DFT results

At the r2SCAN level, RbZr5N6 (P-3m1) shows a ΔH_f of -1.7 eV per atom.

At the PBEsol level, Zr₃Mo₃GeC₅ (R3m, no. 160) shows a ΔH_f of -0.6 eV per atom.

According to r2SCAN, Ga2MoO6 (P42/mnm) has a ΔH_f of -2.0 eV per atom.

According to r2SCAN, Sc₄NbOs₄Rh (P4/m, no. 83) has a ΔH_f of -0.6 eV per atom.

According to r2SCAN, monoclinic BaBiO3 (C2/m) has a ΔH_f of -2.0 eV per atom.

At the r²SCAN+U level, Zn₃W₃O₈ (Cm, no. 8) shows a ΔH_f of -1.7 eV per atom.

According to r²SCAN+rVV10, PtAsSe (P213) has a ΔH_f of -0.4 eV per atom.

According to r²SCAN+D4, SbTe (R-3m) has a ΔH_f of 0.0 eV per atom.

At the r2SCAN level, RbZn₂Sb₂ (P-3m1, no. 164) shows a ΔH_f of -0.3 eV per atom.

At the PBEsol level, MgNb₂N₃ (P6₃/mcm, no. 193) shows a ΔH_f of -1.3 eV per atom.

According to r²SCAN+U, FeCrO₃ (R-3, no. 148) has a ΔH_f of -2.0 eV per atom.

At the r2SCAN level, Nb2ReO3 (P4/mmm) shows a ΔH_f of -1.7 eV per atom.

At the optB86b-vdW level, ordered RuTeSe₀.₅S₀.₅ (P2₁, no. 4) shows a ΔH_f of -0.4 eV per atom.

Experimentally, TiSi2 (Fddd) has a formation enthalpy of -42.9 kcal/mol (298 K). At the r2SCAN level, C49-titanium disilicide shows a ΔH_f of -0.5 eV per atom.

According to HSEsol, ZnFeSe₂ (R3m, no. 160) has a ΔH_f of -0.7 eV per atom.

At the HSE06 level, rock-salt barium polonide shows a ΔH_f of -1.8 eV per atom.

When SiS2 (Ibam) is measured, the formation enthalpy is -250 kJ/mol (298 K, thermochemical tables). At the r2SCAN level, silicon disulfide (SiS₂) (I-42d, no. 122) shows a ΔH_f of -0.7 eV per atom.

According to r2SCAN, Sr₂MgTeO₆ (R-3m, no. 166) has a ΔH_f of -2.5 eV per atom.

According to r²SCAN+rVV10, Zn₄Sb₇AsO₁₆ (Pm, no. 6) has a ΔH_f of -1.5 eV per atom.

At the r²SCAN+U level, Tl2Mo4O13 (P63) shows a ΔH_f of -1.8 eV per atom.

According to r2SCAN, K3Ga2N3 (Cmcm) has a ΔH_f of -0.2 eV per atom.

According to HSEsol, chalcopyrite GaAlAs2 (I-42d) has a ΔH_f of -0.5 eV per atom.

When CaTiO3 (Pnma) is measured, the formation enthalpy is -1661 kJ/mol (298 K, Kubaschewski's thermochemical tables). At the r2SCAN level, cubic calcium titanium oxide shows a ΔH_f of -3.4 eV per atom.

According to r2SCAN, PrRu₄B₄ (P4₂/n, no. 86) has a ΔH_f of -0.5 eV per atom.